Al (aluminium) by r2SCAN+rVV10 => cell volume per atom 15.8 Å³ per atom; vs measured: volume 16.60 Å³/atom (diffraction)
AlB2-type HfB2 [P6/mmm], at 2.5 GPa by PBEsol (remark: without LO-TO splitting) => highest-frequency Γ mode without LO–TO splitting 829 cm⁻¹
tetragonal HfSiC2 [P-4m2, no. 115], at the lattice parameters of GeSiC2 by SCAN => N(E) within ~0.2 eV of EF 0.055 states/eV per atom
tetragonal InAl2As2Sb [I-4m2, no. 119] by PBEsol => cell volume per atom 26.7 Å³ per atom
WVC2 [Pmm2] by r²SCAN => lowest optical phonon frequency at Γ (imaginary shown as negative) 205.6 cm⁻¹
tetragonal KMgP [P4/nmm, no. 129] by PET-MAD-S 1.6 (machine-learned potential) => orientation-averaged phonon thermal conductivity at room temperature 4.619 W/(m·K), lattice contribution to the thermal conductivity normal to the c axis at room temperature 5.792 W/(m·K), lattice contribution to the c-axis thermal conductivity at room temperature 2.274 W/(m·K), average lattice thermal conductivity of the isotopically pure crystal at room temperature 4.697 W/(m·K)
CsCl-type LiAg [Pm-3m, no. 221] by PET-OMAD-S (machine-learned potential) => cell volume per atom 15.0 Å³ per atom; vs measured: volume 15.90 Å³/atom (diffraction)
scheelite-type calcium molybdenum oxide [I41/a, no. 88] by LDA => calculated electronic band gap 3.47 eV; vs measured: band gap 4.5 eV (tetragonal scheelite, single crystal, optical absorption)
AlCu [P4/mmm] by r2SCAN+SOC => cell volume per atom 13.0 Å³ per atom; vs measured: AlCu (C2/m): volume 14.03 Å³/atom (diffraction)
tetragonal InAl2PAs2 [I-4m2, no. 119] by r²SCAN => harmonic mean of the directional hole effective masses 0.245 mₑ
trigonal ScGaPAs [P3m1, no. 156] by PBEsol => ΔEf -0.56 eV atom⁻¹
c-boron monoarsenide, (110) plane strained biaxially by -1.2% by LDA => calculated electronic band gap 1.04 eV; vs measured: unstrained BAs (zincblende, F-43m): band gap 1.82 eV
HT-lithium cobalt dioxide, under 6 GPa by GW (G0W0 from PBEsol) => calculated minimum direct band gap 1.989 eV
fluorite-type platinum dialuminide [Fm-3m, no. 225], at the lattice parameters of PtGa2 by PBE => N(E) within ~0.2 eV of EF 0.405 states/eV per atom, average band velocity magnitude at EF 9.876 10⁵ m/s
CuAu-ordered GaInSb2 [P-4m2] by PET-OMAD-S (machine-learned potential) => elastic modulus C44 29.86 GPa, VRH Poisson's ratio 0.274, HV (empirical estimate) 3.430 GPa, polycrystalline P-wave velocity 3.596 km s⁻¹, shear sound speed (polycrystalline) 2.007 km s⁻¹, elastic-constant Debye temperature TD 210.6 K
W2RuCu [I4/mmm] by PBEsol => cell volume per atom 14.0 Å³ per atom
cubic LiHgP [F-43m, no. 216] by PBEsol => K0 61 GPa
Mo3Ir [Pm-3n] by r²SCAN => lowest optical phonon frequency at Γ (imaginary shown as negative) 86.19 cm⁻¹
rhombohedral NaNCO [R3m, no. 160] by r²SCAN => CBM effective mass 0.63 mₑ
B3 aluminum monophosphide by r²SCAN => calculated electronic band gap 1.94 eV; vs measured: band gap 2.5 eV (0 K)
cubic cadmium difluoride, under 5 GPa by WC => harmonic mean of the directional hole effective masses 2.748 mₑ
rhombohedral ZrNbSi2 [R-3m, no. 166] by r²SCAN => directionally averaged resistivity–mean free path product 14.72 10⁻¹⁶ Ω m², basal-plane ρλ 13.35 10⁻¹⁶ Ω m², ρ0λ along c 18.53 10⁻¹⁶ Ω m², VRH Poisson's ratio 0.307, polycrystalline P-wave velocity 6.237 km s⁻¹, shear sound speed (polycrystalline) 3.293 km s⁻¹
zinc-blende BeS [F-43m], at 9 GPa by LDA => calculated minimum direct band gap 6.028 eV
tetragonal VRuN [P4/nmm, no. 129] by PBEsol => cell volume per atom 10.3 Å³ per atom
Al4N3As [R3m] by PBEsol => density 3.592 g/cc, mean distance to the closest neighbouring atom 1.960 Å, lattice constant a 3.048 Å, c lattice constant 38.77 Å, average distance from the N site to its 4 nearest neighbors 1.880 Å
rock-salt zirconium(IV) carbide, under 4 GPa by PBEsol (remark: without LO-TO splitting) => highest-frequency Γ mode without LO–TO splitting 456 cm⁻¹; vs measured: ZrC (Fm-3m) at ambient pressure: zone-centre TO phonon 13 THz (zone-centre optical mode, TO and LO not distinguished)
zinc-blende GaAs [F-43m], +1.2% uniaxial strain along [110] by bond-order (force field) => cell volume per atom 22.8 Å³ per atom; vs measured: unstrained GaAs (F-43m): volume 22.59 Å³/atom (diffraction)
GaP (gallium monophosphide), under 1 GPa by PBE+D3 (remark: doubtful) => harmonic mean of the directional hole effective masses 0.211 mₑ; vs measured: GaP (F-43m) at ambient pressure: hole mass 0.6 m_e (weighted average)
cubic ordered Cs0.75K0.25F [Pm-3m, no. 221] by PBE+D3(BJ) => cell volume per atom 26.4 Å³ per atom
tetragonal NbMo [P4/nmm, no. 129], 2/2 superlattice by PBEsol => elastic-constant Debye temperature TD 410.1 K; vs measured: Nb0.5Mo0.5 (alloy, bcc, Im-3m): Debye temperature 380 K (calorimetric)
3C-carborundum [F-43m, no. 216], -2% strain applied along the [110] axis by GW (G0W0 from PBE) => calculated minimum direct band gap 5.421 eV; vs measured: unstrained SiC (3C, F-43m): smallest direct gap 6.0 eV (298 K)
rhombohedral CdPtF6 [R-3, no. 148] by PET-OMAD-S (machine-learned potential) => Hill shear modulus 14.55 GPa, modulus of elasticity (Hill average) 37.20 GPa, elastic modulus C11 41.33 GPa, elastic modulus C12 10.06 GPa, elastic modulus C13 27.90 GPa, elastic modulus C33 59.89 GPa